Simulation summary

LiKTe (space group P4/nmm, #129)
functional: HSE06 with spin-orbit coupling
calculated band-gap energy: 3.01 eV

RuV2C (space group P6_3/mmc, #194)
functional: DFT (r2SCAN)
calculated band-gap energy: 0.00 eV

Nb2ScO6 (space group P2_1/c, #14)
functional: DD-r²SCANH with spin-orbit coupling
calculated band-gap energy: 1.76 eV

MoTmO4 (space group C2/c, #15)
functional: hybrid DFT (HSE06)
remark: 4f levels left out
calculated band-gap energy: 1.47 eV

β-Zr2N2S
functional: hybrid DFT (HSE06)
calculated band-gap energy: 1.43 eV
experiment: Zr2N2S (P63/mmc): optical gap 2.9 eV (film, nanostructure, 99 nm, ellipsometry)

AlHg2CuSe4 (space group I-4, #82)
functional: HSE06 with spin-orbit coupling
calculated band-gap energy: 0.79 eV

ordered Hf0.5Zr0.5O2 (space group P2_1/c, #14)
functional: an optimally tuned hybrid with spin-orbit coupling
calculated band-gap energy: 6.07 eV

ordered Mg0.25Zn0.75Se (space group I-42m, #121)
functional: DD-r²SCANH with spin-orbit coupling
calculated band-gap energy: 3.13 eV

ordered In0.5Al0.5N (space group Pna2_1, #33), start: r²SCAN
functional: GW (G0W0 from r²SCAN)
calculated band-gap energy: 3.11 eV
experiment: In0.5Al0.5N (alloy, wurtzite, P63mc): optical gap 2.56 eV (film, sputtered on sapphire, degenerate n-type 10^20-10^21 cm-3, Burstein-Moss shifted)

Pb3Ca9O2 (space group P-3m1, #164)
functional: hybrid DFT (HSE06)
calculated band-gap energy: 0.63 eV

beta-gallium(III) oxide (space group C2/m, #12)
functional: r²SCAN0
calculated band-gap energy: 5.57 eV
experiment: band gap 4.8 eV (approximate)

In2GeS4 (space group C2/m, #12)
functional: DD-r²SCANH with spin-orbit coupling
calculated band-gap energy: 1.21 eV